First-principles data

* monoclinic LiS2Ta in #11: r²SCAN average volume per atom 16.1 Å^3/atom
* monoclinic ZnH4C4O4 in #5: GGA-PBE magnetic moment per atom 0.00 μB/atom
* tetragonal CoCr3H5 in #140, no spin: r²SCAN ρ_calc 6.39 g/cc, cohesive energy per atom 2.58 eV/atom, N(E_F) 0.785 per eV per atom
* monoclinic CsMoP2S7 in #5: r²SCAN largest local moment 1.92 μB, J_s 0.00 T, energetic preference for ferromagnetism over the lowest-lying alternative ordering -29 meV per magnetic atom
* orthorhombic NbO6Ta2 in #71: r²SCAN magnetic moment per atom 0.00 μB/atom
* monoclinic CuF6FeLi in #3, element: Cu: PBEsol+U+V mean U_LR 8.81 eV, mean extended Hubbard parameter V for metal–ligand pairs (linear response) 0.94 eV, fraction of d character at the top of the valence band in PBEsol+U+V 25 %
* hexagonal NOsRe3 in #186: r²SCAN magnetic moment per atom 0.00 μB/atom
* Pt2ThO4 in I41/a: r2SCAN+rVV10 theoretical VBM–CBM gap 0.79 eV
* tetragonal Cl2F2MgRb2 in #139: r2SCAN+rVV10 theoretical smallest direct band-gap energy E_g,dir 6.24 eV
* AuCl in I41/amd: rev-vdW-DF2 magnetic moment per atom 0.00 μB/atom
* monoclinic K2COS2·2H2O in #5: HSE theoretical smallest direct band-gap energy E_g,dir 4.00 eV
* LuScBe2Ga2 in P-6m2: r²SCAN ρ_calc 6.47 g/cc, energy relative to competing phases 16 meV per atom, cohesive energy per atom 4.10 eV/atom, N(E_F) 0.26 per eV per atom
* orthorhombic BReSi in #63: a learned potential, which relaxed it where DFT didn't V (MLIP-relaxed) 12.24 Å^3/atom, formation energy ΔE_f predicted by a machine-learned interatomic potential (MLIP) for its own relaxed structure -0.160 eV/atom, distance to the convex hull for the structure optimised solely with a machine-learnt potential 218 meV per atom
* tetragonal HNaO in #87: GGA-PBE G 13.4 GPa, Young's modulus E 32 GPa
* tetragonal AlCLaO in #129: HSE theoretical smallest direct band-gap energy E_g,dir 2.18 eV
* trigonal Br6HfV in #162: r2SCAN+rVV10 ΔE_f -1.46 eV/atom
* triclinic OS8 in #2: r2SCAN+D4 ΔE_f -0.11 eV/atom
* BaSr2CaZn4 in Pmmn: r²SCAN ΔE_f -0.19 eV/atom
* orthorhombic K2S3 in #36: GGA-PBE theoretical smallest direct band-gap energy E_g,dir 1.34 eV
* cubic Rh3Sc in #221: GGA-PBE ΔE_f -0.60 eV/atom; vs measured: formation enthalpy = -206.8 kJ/mol (powder, direct synthesis calorimetry)
* monoclinic CuO4PdSr2 in #11: r2SCAN+rVV10 average volume per atom 14.5 Å^3/atom
* α-LiAlO2 in R-3m: HSE theoretical VBM–CBM gap 8.45 eV
* tetragonal InKMg2S4 in #121: r²SCAN ρ_calc 2.73 g/cc, energy relative to competing phases 111 meV per atom, cohesive energy per atom 3.62 eV/atom
* hexagonal CNb2S2 in #194: GGA-PBE magnetic moment per atom 0.00 μB/atom
* tetragonal LiPS4Zn in #82: r2SCAN+rVV10 ρ_calc 2.63 g/cc, energy relative to competing phases -2 meV per atom, cohesive energy per atom 3.52 eV/atom
* tetragonal Al6CeCo in #123: r²SCAN ρ_calc 4.14 g/cc, cohesive energy per atom 4.13 eV/atom, N(E_F) 0.62 per eV per atom
* witherite (BaCO3) in #62: GGA-PBE ρ_calc 4.11 g/cc, energy relative to competing phases 26 meV per atom, cohesive energy per atom 6.09 eV/atom; vs measured: density = 4.308 g/cm³
* Ni2CoSe3 in P63/mcm: r²SCAN ρ_calc 7.16 g/cc, energy relative to competing phases 50 meV per atom, cohesive energy per atom 3.89 eV/atom, N(E_F) 0.37 per eV per atom
* monoclinic CsGeLaS4 in #4: GGA-PBE ΔE_f -1.35 eV/atom
* Eu2RhPd in Amm2: PBEsol with Hubbard-I f levels theoretical E_g in the Hubbard-I limit (zero or 4f-level-limited) 0.0 eV
* cubic LiCH3 in #217: HSE theoretical VBM–CBM gap 4.73 eV
* trigonal Cl6TcV in #162: r2SCAN+U+rVV10 magnetic moment per atom 0.00 μB/atom